{"compound": "germanium monosulfide (GeS)", "system": "2D sheet, uniaxial strain εxx = -1.5%, x ∥ shortest lattice vector", "method": "HSE06@PBE", "theoretical band gap Eg [eV]": 2.47}
{"compound": "MgPd", "space_group": "Pm3̄m, no. 221", "system": "using the MgAu cell parameters", "method": "revPBE", "remark": "doubtful", "N(E) within ~0.2 eV of EF [states/eV per atom]": 0.425, "average Fermi velocity [10⁵ m/s]": 6.677}
{"compound": "Zr₅C₂O₃", "space_group": "R3̄m, no. 166", "method": "LAK", "N(E) within ~0.2 eV of EF [states/eV per atom]": 0.387}
{"compound": "ScCrFeCoO₆", "space_group": "R3, no. 146", "system": "[11̄00], [0001] shear strain component = +1.5%", "method": "PBEsol", "remark": "doubtful: the gap is so narrow that the bands may be crossed or inverted", "theoretical band gap Eg [eV]": 0.11}
{"compound": "Bi2RuFeO6", "space_group": "R3", "system": "-0.8% biaxial strain in the (0001) plane", "method": "MACE-MPA-0 (machine-learned potential)", "V/N [Å³ per atom]": 12.9}
{"compound": "NbSi2C2Sn", "space_group": "P3m1", "method": "LDA", "N(E) within ~0.2 eV of EF [states/eV per atom]": 0.687}
{"compound": "RbLaAu₄O₈", "space_group": "I4̄, no. 82", "method": "MACE-MPA-0 (machine-learned potential)", "lowest optical phonon frequency at Γ (imaginary shown as negative) [cm-1]": 86.17}
{"compound": "W₄SSe₆Te", "space_group": "Cm, no. 8", "system": "-2.25% equibiaxial strain in (100)", "method": "r2SCAN+D3(BJ)", "hole effective mass mh* harmonically averaged over directions [m0]": 1.093, "strain energy per atom [meV/atom]": 16.27, "average of the two in-plane principal stresses (tension taken as positive) [GPa]": -5.696}
{"compound": "RbVCl₃", "space_group": "P6₃/mmc, no. 194", "method": "r2SCAN", "remark": "doubtful", "hole effective mass mh* harmonically averaged over directions [m0]": 2.848}
{"compound": "NiFe", "space_group": "C2/m, no. 12", "system": "ε = +1.6% along [001], all other strain components zero", "observed": "unstrained NiFe (alloy, Fm-3m): ordered moment = 2.6 μB (for Fe, neutron diffuse scattering)", "method": "WC", "N(E) within ~0.2 eV of EF [states/eV per atom]": 0.888, "average Fermi velocity [10⁵ m/s]": 3.008, "spin polarization around the Fermi energy [%]": -61.22, "highest spin magnetic moment among all atomic sites [μ_B]": 2.653}
{"compound": "Fe₃Co₂Ni", "space_group": "Cmmm, no. 65", "system": "uniaxial [100] strain of -3%", "method": "PBEsol", "V/N [Å³ per atom]": 10.9}
{"compound": "Zn5Ga", "space_group": "P-6m2", "method": "WC", "remark": "doubtful: the k-mesh, or the interpolation on it, may be too coarse", "N(E) within ~0.2 eV of EF [states/eV per atom]": 0.231}